DFT results

haydeeite (Cl2Cu3H6MgO6) was studied in DFT-PBEsol, where its calculated E_gap equals 0.6 eV. Within vdW-DF2, Cs2CuNbSe4 (space group Fddd) is found to have a calculated E_gap of 1.6 eV. Within PBE+D3, K3Nb2AsSe11 (space group Cc) is found to have a calculated E_gap of 1.1 eV. half-Heusler DyNiSb (at the r²SCAN equilibrium geometry) was studied in CAM-B3LYP (remark: 4f levels left out), where its calculated E_gap equals 2.5 eV. Experiment gives DyNiSb (F-43m) a band gap of 0.13 eV (quoted experiment). antifluorite sodium telluride was studied in OFR2, where its calculated E_gap equals 2.4 eV. Within LC-ωPBE, double perovskite cesium sodium iron chloride (space group Fm-3m) (cell and atomic positions from r²SCAN+U+rVV10) is found to have a calculated E_gap of 8.4 eV. In experiments on it, the band gap is 2.07 eV. Within B3LYP, EuCdGeS4 (space group Ama2) (on the r2SCAN structure) is found to have a calculated E_gap of 2.2 eV. When it is measured, the band gap is 2.5 eV. Within G₀W₀@HSE06, cubic BZO (space group Pm-3m) (at the r²SCAN equilibrium geometry) is found to have a calculated E_gap of 5.5 eV. Experiment gives it an optical gap of 4.76 eV (assuming an indirect gap, at an unstated temperature, from a Tauc plot of transmission, on a single crystal). Within G₀W₀@r²SCAN, Cs2In2(Te4O10)(TeO3)2 (space group P-1) (on the r2SCAN structure) is found to have a calculated E_gap of 5.2 eV. Within an optimally tuned hybrid with spin-orbit coupling, FO5PbSeV (space group Pbca) (at the r²SCAN equilibrium geometry) is found to have a calculated E_gap of 4.7 eV. Measurements on FO5PbSeV (orthorhombic) find a band gap of 2.69 eV. Within DFT-HSE06, K4Nb2S11 (space group Pca21) is found to have a calculated E_gap of 2.3 eV. grossular garnet Al2Ca3O12Si3 was studied in B3LYP, where its calculated E_gap equals 7.3 eV. Within DFT-HSE06, InP2Se6Tl (space group P-1) (remark: it relaxed far from the starting structure) is found to have a calculated E_gap of 2.4 eV. vacancy-ordered double perovskite cesium hexaiodotellurate (cell and ions relaxed in r2SCAN+rVV10) was studied in DD-r²SCANH with spin-orbit coupling, where its calculated E_gap equals 2.0 eV. Experimentally, it has an optical gap of 1.59 eV (UV-vis reflectance). Within DD-r²SCANH with spin-orbit coupling, Cs2Hg3I8 (space group Cm) (on the r2SCAN+rVV10 structure) is found to have a calculated E_gap of 3.1 eV. rock-salt lead(II) telluride (cell and ions relaxed in r2SCAN+rVV10) was studied in HSE06 with spin-orbit coupling, where its calculated E_gap equals 0.2 eV. When it is measured, the band gap is 0.29 eV (NaCl type, at L). lead sesquioxide (space group P21/c) was studied in r²SCAN+rVV10, corrected for spin-orbit coupling, where its calculated E_gap equals 1.4 eV. magnesium indium sulfide (space group Imma) (at the r²SCAN equilibrium geometry) was studied in CAM-B3LYP, where its calculated E_gap equals 4.5 eV. inverse spinel cobalt gallate (space group Imma) (based on the r²SCAN + U crystal structure) was studied in G₀W₀@r²SCAN with spin-orbit coupling, where its calculated E_gap equals 2.2 eV. As measured, CoGa2O4 (Fd-3m) has an optical gap of 3.55 eV (single crystal, melt-grown bulk, ellipsometry). Within DFT-PBE, gold monoiodide (space group P42/ncm) is found to have a calculated E_gap of 2.1 eV. Within HSE06, corrected for spin-orbit coupling, spinel tin(IV) nitride (space group Fd-3m) is found to have a calculated E_gap of 1.8 eV. When it is measured, the band gap is 1.6 eV (γ, spinel, direct, approximate). Ba5In4Te4S7 (space group Imm2) was studied in HSE06, corrected for spin-orbit coupling, where its calculated E_gap equals 2.0 eV. In the lab, it shows a band gap of 2.13 eV (optical absorption edge). Within rVV10, tin tetrafluoride (space group I4/mmm) is found to have a calculated E_gap of 2.9 eV. Within DFT-HSE06, copper(I) azide (space group I41/a) (at the r²SCAN equilibrium geometry) is found to have a calculated E_gap of 2.4 eV. When it is measured, the band gap is 4.17 eV.